cubic perovskite CsCdF3 (Pm-3m): calculated and measured properties

Density
- expt.: 5.639 g/cm³ (perovskite (cubic), 298 K, X-ray)
- calculated, PBE0: 5.5 g/cm³
- calculated, r2SCAN+rVV10: 5.7 g/cm³
- calculated, DFT (PBEsol): 5.632 g/cm³
- calculated, r2SCAN meta-GGA: 5.597 g/cm³
- calculated, HSE06 hybrid DFT: 5.447 g/cm³
- calculated, DFT (PBE): 5.299 g/cm³
- calculated, r2SCAN0: 5.68 g/cm³

Shear modulus
- expt.: 28.5 GPa (single crystal)
- expt.: 28.04 GPa (cubic perovskite, 298 K, Hill average of single-crystal elastic constants, ultrasonic pulse)
- calculated, PET-OMAD-S (machine-learned potential): 25.78 GPa
- calculated, PBE+U: 24.04 GPa
- calculated, PET-MAD-S 1.6 (machine-learned potential): 26.73 GPa
- calculated, r2SCAN meta-GGA: 28.5 GPa
- calculated, SevenNet-0 (machine-learned potential): 23.33 GPa
- calculated, PET-OMat-S (machine-learned potential): 23.79 GPa
- calculated, r2SCAN+rVV10: 30 GPa
- calculated, DFT (PBEsol): 26.51 GPa
- calculated, DFT (PBE): 23.51 GPa

Debye temperature
- expt.: 284.2 K (perovskite (cubic), 298 K, from elastic constants, from room-temperature elastic constants, Hill average)
- calculated, DFT (PBE): 263 K
- calculated, r2SCAN meta-GGA: 287.8 K
- calculated, PET-OMat-S (machine-learned potential): 264.6 K
- calculated, SevenNet-0 (machine-learned potential): 262.4 K
- calculated, DFT (PBEsol): 276.6 K
- calculated, PET-OMAD-S (machine-learned potential): 272.8 K
- calculated, PBE+U: 265.9 K
- calculated, PET-MAD-S 1.6 (machine-learned potential): 277.9 K

C11
- expt.: 107.8 GPa (elastic wave velocities)
- calculated, DFT (PBEsol): 113.3 GPa
- calculated, PET-OMat-S (machine-learned potential): 92.51 GPa
- calculated, r2SCAN meta-GGA: 118.5 GPa
- calculated, DFT (PBE): 92.07 GPa
- calculated, PET-OMAD-S (machine-learned potential): 109.6 GPa
- calculated, PET-MAD-S 1.6 (machine-learned potential): 106.6 GPa
- calculated, PBE+U: 94.03 GPa
- calculated, SevenNet-0 (machine-learned potential): 92.64 GPa

Lattice constant a
- expt.: 4.465 Å (295 K, X-ray diffraction)
- expt.: 4.467 Å (cubic perovskite, 300 K, synchrotron powder x-ray diffraction)
- calculated, DFT (PBE): 4.559 Å
- calculated, r2SCAN meta-GGA: 4.487 Å
- calculated, HSE06 hybrid DFT: 4.517 Å
- calculated, DFT (PBEsol): 4.463 Å

Poisson's ratio
- expt.: 0.307 (perovskite (cubic), 298 K, Hill average from single-crystal constants, ultrasonic pulse)
- calculated, DFT (PBEsol): 0.318
- calculated, PET-OMat-S (machine-learned potential): 0.305
- calculated, r2SCAN meta-GGA: 0.31
- calculated, SevenNet-0 (machine-learned potential): 0.31
- calculated, PET-OMAD-S (machine-learned potential): 0.316
- calculated, DFT (PBE): 0.307
- calculated, PBE+U: 0.305
- calculated, PET-MAD-S 1.6 (machine-learned potential): 0.312